First-principles data

| crystal | space group | case | theory | remark | result | measured |
|---|---|---|---|---|---|---|
| InGaAl3N5 | R3m | -1.5% biaxial strain in the (0001) plane | PET-OMAD-S (machine-learned potential) | - | total energy per atom referenced to zero strain 6.548 meV atom⁻¹; mean in-plane stress σ∥ (positive = tensile) -6.196 GPa | - |
| ScIr2Ga4 | R-3m | - | DFT (PBEsol) | - | electron-phonon resistivity at 300 K 23 μΩ-cm | - |
| VNiGa2 | P4/mmm | - | HSE06 hybrid DFT | - | volume per atom 13 Å^3/atom | - |
| SrMgAg2Ga2 | P-3m1 | - | HSE06 hybrid DFT | - | formation energy -0.3 eV atom⁻¹ | - |
| CaHfIr | P4/nmm | - | HSE06 hybrid DFT | - | theoretical VBM–CBM gap 0.0 eV | - |
| Ti2MoCu | Fm-3m | - | r2SCAN meta-GGA | - | second-order elastic constant C44 73.37 GPa; ν_VRH 0.325; polycrystalline longitudinal sound velocity 5.966 km/s; polycrystalline transverse sound velocity 3.040 km/s; Debye temperature (elastic) 411.8 K | - |
| SrBi2HfO6 | R3 | external pressure of 6 GPa | DFT (PBEsol) | - | volume per atom 14 Å^3/atom | - |
| GaAl5SbAs5 | P3m1 | -3% (0001) biaxial strain | TPSSh | - | theoretical lowest direct band-gap energy E_dir 0.994 eV; total energy per atom referenced to zero strain 22.50 meV atom⁻¹; mean in-plane stress σ∥ (positive = tensile) -5.166 GPa | - |
| SnGeSi | P3m1 | -2% (0001) biaxial strain | GFN1-xTB (tight binding) | - | lowest optical phonon frequency at Γ (imaginary shown as negative) 28.33 1/cm | - |
| Zr3AuN | Pm-3m | - | DFT (PBEsol) | - | formation energy -1.1 eV atom⁻¹ | - |
| Sn4HfS4Se6 | P3m1 | - | HSE06+D3(BJ) | - | theoretical lowest direct band-gap energy E_dir 1.810 eV | - |
| Cs3AgBr4 | Pm-3m | - | r2SCAN meta-GGA | - | effective mass of electrons 0.40 m₀ | - |
| RhSn2 | Fm-3m | -2% (001) biaxial strain | N12 | - | volume per atom 21 Å^3/atom | unstrained RhSn2 (I4/mcm): volume 19.37 Å³/atom (diffraction) |
| silicon(IV) oxide | I-42d | +3% [110] uniaxial strain, lateral dimensions fixed | DFT (PBEsol) | - | total energy per atom referenced to zero strain 2.211 meV atom⁻¹; uniaxial stress (tension positive) 1.563 GPa | - |
| Li6H5F | C2/m | - | DFT (PBEsol) | doubtful | orientationally averaged effective hole mass (harmonic average) 0.721 m₀ | - |
| Ti2TaW3 | P3m1 | - | DFT (PBEsol) | - | incompressibility 224 GPa | - |